Calculated properties

With DFT-HSE06, we obtain for a Ge-on-O substitution (Ge_O) (next to 1 Mg and 2 Mo) in wolframite-type MgMoO4 (space group #13) (substitution level 1/16) (remark: doubtful: two programs disagree under PBEsol) a calculated ε(lowest unoccupied) − ε(highest occupied) of 1.697 eV and a maximum local spin moment of 0.556 Bohr magnetons.

With DFT-PBEsol, we obtain for Ta5Nb3C4 (space group Cm) a density of states N(E) averaged over approximately E_F ± 0.4 eV of 0.356 states/eV per atom.

With DFT-r2SCAN, we obtain for MgZnSi2P4 (space group #82) a second-order elastic constant C44 of 63.01 GPa, an isotropic Poisson ratio (VRH) of 0.269, a v_L (polycrystal) of 7.260 km s⁻¹, a transverse wave speed c_T in a polycrystalline solid of 4.080 km s⁻¹ and a Debye characteristic temperature from elastic data of 498.6 K.

With DFT-r2SCAN, we obtain for Ir3PtAl4 (space group P4/mmm) a lattice constant a of 2.921 Å and a c of 12.86 Å.

With optB88-vdW, we obtain for HfSe5 (space group Cmcm) a mean atomic volume of 26.9 A^3/atom.

Calculations on Sc3Te4 (001) (space group #12) (d_slab = 12.6 Å) with EV93 yield a WF of 4.19 eV.

With HISS, we obtain for a neutral In vacancy defect (Vac_In) in Nb2In (space group #139) (periodic cell with 27 atoms) a density of states N(E) averaged over approximately E_F ± 0.4 eV of 0.548 states/eV per atom.

With PET-OMat-S (machine-learned potential), we obtain for Ba2MgAu6Al (space group #166) a lowest q = 0 optical phonon frequency ν_opt (minus sign if imaginary) of 30.47 cm⁻¹.

Calculations on beta-OsP4 with r²SCAN+rVV10 yield an E_onset (α = 10 μm⁻¹) of 2.131 eV, a 589 nm reflectivity of 42.11 %, a n(589 nm) of 4.654, an optical constant k at λ = 589 nm of 0.435, a n(193 nm) of 2.293 and an optical constant k at λ = 193 nm of 3.078.

With DFT-HSE06, we obtain for a neutral Te-on-Sn antisite in AgCuSnTe3 (space group P21/m) (24-atom cell) a density of states N(E) averaged over approximately E_F ± 0.4 eV of 0.416 states/eV per atom.

Calculations on rhombohedral BaBiO3 (space group R-3) with DFT-PBEsol yield a density of states N(E) averaged over approximately E_F ± 0.4 eV of 0.073 states/eV per atom.

As measured, undoped As2Te3 (monoclinic, C2/m) has a band gap of 1.0 eV (0 K). Calculations on a Rh-on-As substitution (Rh_As) (3-fold site) in alpha-As2Te3 (space group #12) (substitution level 1/12) with HSE06+D3(BJ) (remark: doubtful) yield a calculated max. energy gap near E_F of 0.790 eV and a calculated ε(lowest unoccupied) − ε(highest occupied) of 0.790 eV.

Calculations on a Ta-on-Y substitution (Ta_Y) (next to 10 Ga and 3 Ni) in Y2RuNiGa4 (space group #38) (substitution level 1/8) with DFT-PBEsol yield an energy of substitution of 1.82 eV.

Calculations on AgMnSe2 (11-20) (space group #160) (d_slab = 5.5 Å) with DFT-PBEsol (remark: not the ground state) yield a density of states N(E) averaged over approximately E_F ± 0.2 eV of 0.390 states/eV per atom, a degree of spin polarisation around E_F of 45.69 % and a maximum local spin moment of 3.886 Bohr magnetons.

With HISS, we obtain for Ta2Ge (101) (space group #140) (d_slab = 6.0 Å) a density of states N(E) averaged over approximately E_F ± 0.2 eV of 0.608 states/eV per atom.

Calculations on a neutral Mo antisite on the Ta site (Mo_Ta) (site 2 of 2) in Ta4Mo3 (space group #166) (periodic cell with 28 atoms) with DFT-r2SCAN (remark: doubtful: the result may have an error that comes from the set-up or the analysis) yield a mean outward NN displacement Δr around the defect of -0.011 Å.

With HISS, we obtain for the (100) surface of Cs2CaClI3 (space group Immm) (10.7 Å film) a CBM depth below vacuum of 1.40 eV.

With DFT (LDA), we obtain for Ir2BiSbSe2 (space group P21) a median of the optical transition energies of 2.865 eV.

Calculations on Ag substituting for Pt (site 2 of 2) in La3IrPt2 (space group C2/m) (1 in 12) with DFT-HSE06 (remark: doubtful: it includes the strain energy of another functional's geometry) yield an energy of substitution of 2.33 eV.

Calculations on Mo6Cr7 (10-11) (space group #166) (d_slab = 8.2 Å) with DFT-HSE06 yield a WF of 4.33 eV.

With DFT-PBEsol, we obtain for the (101) surface of SrCu4Sn2 (space group I4/mcm) (5.6 Å film) a density of states N(E) averaged over approximately E_F ± 0.2 eV of 0.560 states/eV per atom.

Calculations on a Sn-on-Ti substitution (Sn_Ti) (site 1 of 2) in HfTi2NbN4 (space group #99) (substitution level 1/8) with DFT-r2SCAN yield a density of states N(E) averaged over approximately E_F ± 0.4 eV of 0.388 states/eV per atom.

Calculations on BiTaO4 (010) (space group #8) (d_slab = 7.9 Å) with SCAN yield an ionisation energy of 6.75 eV.

Calculations on MgSn2As2 (space group R-3m) with DFT-PBEsol (remark: without LO-TO splitting) yield a highest Γ-point phonon frequency of 202 cm⁻¹.

Calculations on a neutral H interstitial in ZnGaBi (space group F-43m) (24-atom cell, from the pure elements) with DFT-HSE06 (remark: doubtful: it includes the strain energy of another functional's geometry) yield a formation energy E_f of 0.98 eV.

With DFT-HSE06, we obtain for RbKC2 (010) (space group #62) (d_slab = 14.3 Å) a calculated E_gap of 3.61 eV.

Experiment gives CsSn2Br5 (I4/mcm) a = 8.483, c = 15.28 Å (diffraction structure refinement). With DFT-HSE06, we obtain for CsSn2Br5 (space group #140) a density ρ of 4.330 g/cc, a mean nearest-neighbor separation of 2.905 Å, a lattice constant a of 8.589 Å, a c of 16.01 Å and a mean interatomic distance between cesium and its 10 nearest neighbouring atoms of 3.845 Å.

With DFT-r2SCAN, we obtain for ZrAuZn2 (space group Fm-3m) a density of states N(E) averaged over approximately E_F ± 0.2 eV of 0.467 states/eV per atom and a mean Fermi speed of 4.819 10⁵ m/s.

With DFT-HSE06, we obtain for Pb2RuBiO6 (space group #14) (remark: not the ground state) a net spin moment of 0.30 μB per atom.

With PET-OMat-S (machine-learned potential), we obtain for LaPdAuAg (space group R3m) a bulk modulus K of 74 GPa.

With SevenNet-0+D3(BJ) (machine-learned potential), we obtain for In6PSb5 (100) (space group #5) (d_slab = 20.4 Å) an E_surf of 0.49 J m⁻².

With DFT-PBEsol, we obtain for a neutral Xe interstitial in Rb2KYF6 (space group P21/c) (40-atom cell, from the pure elements) a formation energy E_f of 1.58 eV.